Simulation summary

tetragonal Mg5Sc (P4/mmm) / DFT (r2SCAN) / volume-normalised absorption cross-section of a small spherical particle in water over 400–700 nm 9.3 μm²/μm³ / volume-normalised absorption cross-section of a small spherical particle in water over 700–1350 nm 2.6 μm²/μm³
orthorhombic CaLa4Sb5 (Immm) / r2SCAN+rVV10 / intensity reflection coefficient at 450 nm 35 % / intensity reflection coefficient at 550 nm 30 % / intensity reflection coefficient at 633 nm 30 % / intensity reflection coefficient at 650 nm 30 %
tetragonal ordered Ba2Mg0.5Zn0.5 (P4/mmm) / DFT (r2SCAN) / unscreened free-carrier plasma energy ħω_p 2.63 eV / smallest eigenvalue of the unscreened plasma frequency tensor 1.42 eV / ħω of the lowest plasmon 7.36 eV / −ε′/ε″ (633 nm) 0.63 / solar absorptance α_s (opaque) 44 % / visible light transmittance of a 10 nm film 50 %
tetragonal Ti7Zn (I4/mmm) / DFT (r2SCAN) / Fermi-level DOS projected onto Ti 3d orbitals (per eV per Ti atom) 1.07 / Fermi-level DOS projected onto Zn 3d orbitals (per eV per Zn atom) 0.014
rhombohedral Ba2PdPt3 (R-3m) / DFT (r2SCAN) / B_0 107 GPa
monoclinic Ag7Al4Zn (C2/m) / DFT (r2SCAN) / first-neighbor distance r(Ag–Zn) 2.72 Å / first-neighbor distance r(Ag–Al) 2.74 Å
monoclinic NbO4Pr (C2/c) / DFT (r2SCAN) / G 40.7 GPa / Young's modulus 109 GPa / Poisson's ratio 0.34 / ρ_calc 6.01 g/cm^3 / bulk modulus (K) 92.3 GPa / universal anisotropy index A^U 3.9
orthorhombic Ni5Pt6Zn (Cmmm) / DFT (r2SCAN) / worst-axis resistivity scaling figure of merit ρ_0 × λ 10.8 ×10⁻¹⁶ Ω m² / charge-current spin polarization P_j 53 %
3R-NbS2 / r2SCAN+rVV10 / pressure derivative of the band gap -24.1 meV/GPa / calculated band gap volume deformation potential 0.90 eV / calculated dE_g^dir/d ln V 0.49 eV / fractional change in magnetic moment per fractional change in volume 0.50 / bulk modulus (K) 37.4 GPa; vs experiment: bulk modulus 57 GPa (3-layer polytype, powder X-ray diffraction in a diamond anvil cell to 14 GPa)
rhombohedral NiPdSrZn (R3m) / DFT (r2SCAN) / DOS at the Fermi level 0.38 per eV per atom
monoclinic Cl2EuN2Sr3 (Cm), 151Eu nuclear gamma resonance (NGR) spectrum / DFT (r2SCAN) / δ_IS (Eu, rel. to EuF3) -8.8 mm/s / Mössbauer quadrupole coupling of europium 10.21 mm/s / EFG V_zz (Eu) 8.13 ×10²¹ V/m² / asymmetry parameter η of the Eu EFG tensor 0.21
orthorhombic AsSe (P212121) / r2SCAN+rVV10 / cell volume per atom 27.6 Å³ per atom; vs experiment: AsSe (P21/c): volume 26.63 Å³/atom (diffraction)
trigonal Nb2O9Sr3V (P-3m1) / r2SCAN+U / elastic tensor component C11 283 GPa / elastic tensor component C12 92.0 GPa / elastic tensor component C13 103 GPa / elastic tensor component C33 272 GPa / elastic tensor component C44 108 GPa / elastic tensor component C14 -16.9 GPa
trigonal Cr2MgO8Sr (P-3m1) / DFT (r2SCAN) / formation enthalpy -2.39 eV per atom
rhombohedral InNa4Np3S8 (R-3m) / DFT (r2SCAN) / saturation magnetisation μ_0M_s 0.37 T / spin polarization P at the Fermi energy 82 %
Ba2AlTaO6 (R-3m) / DFT (r2SCAN) / B_0 142 GPa
NaLiIrCl6 (P-31c) / DFT (r2SCAN) / iridium site moment 0.51 μ_B / chlorine site moment 0.05 μ_B
tetragonal Pd2Si2Tm (I4/mmm) / DFT (r2SCAN) / Im ε_inter at ħω = 3 eV 7.6 / Im ε_inter at ħω = 5 eV 7.7
tetragonal AlMnPdRh (I-4m2) / DFT (r2SCAN) / EFG V_zz (Pd) 3.85 ×10²¹ V/m² / asymmetry parameter η of the Pd EFG tensor 0.00 / Pd quadrupolar coupling constant C_Q (absolute value) 61.4 MHz / position of the highest-frequency peak in the palladium NQR spectrum 18.4 MHz / EFG V_zz (Al) -0.24 ×10²¹ V/m² / asymmetry parameter η of the Al EFG tensor 0.00
rhombohedral MoO12Pr6 (R-3) / hybrid DFT (HSE06) (remark: 4f levels left out) / calculated smallest direct band-gap energy E_g,dir 3.56 eV
tetragonal MoO4Sn (I41md) / DFT (r2SCAN) / solar absorptance α_s (opaque) 81 % / visible light transmittance of a 10 nm film 95 % / hyperbolic bandwidth 0.00 eV / average imaginary part of the interband relative permittivity (800–2500 nm) 6.0
SrMg2Cu2 (C2/m) / DFT (r2SCAN) / plasma frequency 5.14 eV / RMS Fermi velocity 6.80 ×10⁵ m/s / λ × ρ_0 13.8 ×10⁻¹⁶ Ω m² / smallest principal plasma frequency 4.21 eV / ω_p,max 5.57 eV / ρ × λ (best axis) 12.3 ×10⁻¹⁶ Ω m²
rhombohedral As2Au3KRb2 (R-3m) / r2SCAN+rVV10 / average Bader volume of Rb 26.6 Å3 / average Bader volume of K 25.0 Å3 / average Bader volume of Au 28.1 Å3 / average Bader volume of As 33.8 Å3
rhombohedral Au3Ca4 (R-3m) / DFT (r2SCAN) (remark: metallic, and in good metals electrons carry most of the heat) / bulk/shear modulus ratio 2.62 / P-wave velocity V_P 3.09 km/s / transverse wave speed c_T 1.56 km/s / mean sound speed 1.75 km/s / θ_D 174 K / minimum phonon thermal conductivity 0.39 W/m·K